DFT results

* SrPtAs (P63/mmc): r2SCAN+rVV10 calculated band gap 0.00 eV [lab value: band gap = 0 eV (a metal, no gap)]
* Ni$_2$Ga$_3$ (No. 164): linear response in r2SCAN electron-phonon coupling λ 0.18
* LaCuSi (No. 194): r2SCAN resistivity at 300 K of a square wire 8 nm wide in r2SCAN, with any correction for spin-orbit coupling 68.3 μΩ cm, Drude lifetime of the electrons at 300 K in r2SCAN, with any correction for spin-orbit coupling 17.7 fs, phonon-limited resistivity at 77 K by Ziman's formula in r2SCAN, with any correction for spin-orbit coupling 7.76 μΩ cm, plasma energy in r2SCAN, with any correction for spin-orbit coupling 2.37 eV, rise of the phonon-limited resistivity with temperature at 300 K 0.364 % per K, ratio of the highest to the lowest resistivity by direction in r2SCAN, with any correction for spin-orbit coupling 3.69
* lutetium pyrosilicate (No. 12): r2SCAN volume 12.5 Å³ per atom [lab value: volume = 12.51 Å³/atom (293 K, diffraction)]
* AgSn$_4$Se$_8$ (No. 166): r2SCAN+rVV10 net magnetic moment 0.00 μB per atom
* HoZnIn5 (P4/mmm): r2SCAN+rVV10 shear modulus 17 GPa, Young's modulus 45 GPa
* Al$_2$WO$_6$ (No. 162): r2SCAN net magnetic moment 0.00 μB per atom
* ScMoO$_4$ (No. 2), without spin polarization: r2SCAN formation energy -2.81 eV per atom